DFT results

When hcp Gd (P63/mmc) is calculated with r²SCAN, the elastic constant C44 is 22.8 GPa and the elastic constant C66 is 24.7 GPa. Experiment gives Gd (P63/mmc) a C44 of 20.7 GPa (hcp, single crystal, 298 K).

When K3GdF6 (P21/c) is calculated with BEEF-vdW, the net moment is 0.70 μB per atom.

When CeS (#225) is calculated with optB86b-vdW, the volume is 22.6 Å³ per atom. In the lab, CeS (Fm-3m) shows a volume of 24.11 Å³/atom (diffraction).

When cubic InAs (#216) is calculated with HSEsol, the TO phonon at Γ is 219 cm⁻¹. When it is measured, the zone-centre TO phonon is 27.1 meV, or 219 cm⁻¹ (300 K).

When α-NiS (P63/mmc) is calculated with LDA, the spin moment of Ni is 0.00 μB. Experimentally, it has an ordered moment of 1.7 μB (NiAs type, for Ni, low-temperature phase, approximate).

When CrCl2 (Pnnm) is calculated with HSEsol, the volume is 22.8 Å³ per atom. In the lab, it shows a volume of 22.88 Å³/atom (diffraction).

We ran r²SCAN0 on BIBO (BiB3O6) and found that its volume is 11.2 Å³ per atom. Experiment gives it a volume of 11.13 Å³/atom (diffraction).

When filled skutterudite PrFe4P12 is calculated with LDA, the bulk modulus is 182 GPa.

When Ni2TiAl (#225) is calculated with LDA, the energy of formation is -0.66 eV per atom.

When C15 ZrV2 is calculated with RPBE, the lattice constant a is 7.412 Å. Measurements on it find a = 7.445 Å (Cu2Mg type).

When CaB3O3(OH)5·4H2O (#14) is calculated with HSE06+D3, the volume is 8.2 Å³ per atom.

When YCu2 (#74) is calculated with PBE0, the volume is 18.2 Å³ per atom. In the lab, YCu2 (Imma) shows a volume of 18.07 Å³/atom (diffraction).

We ran optB88-vdW on NaCl-type LaTe and found that its lattice constant a is 6.482 Å. When LaTe (Fm-3m) is measured, a = 6.41 Å (rock-salt).

When spinel Er2CdS4 is calculated with r²SCAN0, the lattice constant a is 11.134 Å. In experiments on Er2CdS4 (Fd-3m), a = 11.1 Å (spinel).

When spinel LiTi2O4 (#227) is calculated with PBEsol, harmonic, on the crystal relaxed again in that (remark: without LO-TO splitting), the top optical phonon is 627 cm⁻¹. In experiments on LiTi2O4 (Fd-3m), the highest zone-centre phonon is 625.4 cm⁻¹ (film, 294 K, polarised Raman scattering).

We ran vdW-DF2 on WOF4 (#2) and found that its lattice constant a is 5.122 Å, its lattice constant b is 8.776 Å, its lattice constant c is 8.806 Å, its cell angle α is 112.57 degrees, its cell angle β is 93.70 degrees and its cell angle γ is 93.90 degrees.

When tetragonal Na3PS4 is calculated with r²SCAN (remark: the highest polar mode's), the TO phonon at Γ is 556 cm⁻¹.

We ran LC-ωPBE on NaH3Se2O6 (#14) (single point on the r2SCAN geometry) and found that its calculated band gap is 11.36 eV. In experiments on it, the optical gap is 4.95 eV (α, single crystal, 293 K, optical absorption edge).

We ran r²SCANh on C15 HfZn2 (Fd-3m) and found that its net moment is 0.42 μB per atom.

When Zn3As2 (#137) is calculated with optB88-vdW, the volume is 21.1 Å³ per atom. Experimentally, it has a volume of 20.33 Å³/atom (diffraction).

When HgSb4S8 (#15) is calculated with r²SCAN-L, the lattice constant a is 21.994 Å, the lattice constant b is 4.119 Å, the lattice constant c is 30.562 Å and the cell angle β is 103.80 degrees.

When Heusler Co2TiAl (#225) is calculated with rVV10, the net moment is 0.25 μB per atom. Measurements on it find a saturation moment per atom of 0.177 μB (at 4.2 or 5 K).

When IrS2 (#62) is calculated with LDA, the lattice constant a is 19.587 Å, the lattice constant b is 3.558 Å and the lattice constant c is 5.569 Å. Measurements on it find a = 19.791, b = 3.567, c = 5.624 Å (diffraction, on the paper's own axes).

When LiInS2 (#33) (single point on the r2SCAN geometry) is calculated with G₀W₀@r²SCAN, the calculated least direct gap is 3.90 eV. In the lab, LiInS2 (Pna21) shows a band gap of 3.72 eV (orthorhombic wurtzite-type (beta-NaFeO2 type), single crystal, 80 K, optical absorption edge).

We ran HSE on tetragonal zircon BiVO4 and found that its elastic constant C33 is 297 GPa, its elastic constant C44 is 39.4 GPa and its elastic constant C66 is 11.4 GPa.

When PrPt (#62) is calculated with revPBE+D3, the lattice constant a is 7.266 Å, the lattice constant b is 4.581 Å and the lattice constant c is 5.707 Å.

When kyawthuite (BiSbO4) is calculated with GGA-PBE (remark: the highest of several in any direction), the LO phonon at Γ is 687 cm⁻¹.

We ran LDA on B2 TiCo (#221) and found that its energy of formation is -0.44 eV per atom. Experiment gives it a formation enthalpy of -82.6 kJ/mol (298 K, direct synthesis calorimetry).

We ran BLYP on thiospinel ZnCr2S4 (remark: the highest polar mode's) and found that its TO phonon at Γ is 335 cm⁻¹.

We ran rVV10 on alpha-Co2SiO4 and found that its volume is 10.8 Å³ per atom. As measured, it has a volume of 10.54 Å³/atom (diffraction).

When KAg11V4O16 (#61) is calculated with revPBE+D3, the volume is 14.2 Å³ per atom.

When LiN3 (C2/m) is calculated with vdW-DF2, the energy of formation is -0.16 eV per atom. When it is measured, the formation enthalpy is 10.8 kJ/mol (298 K).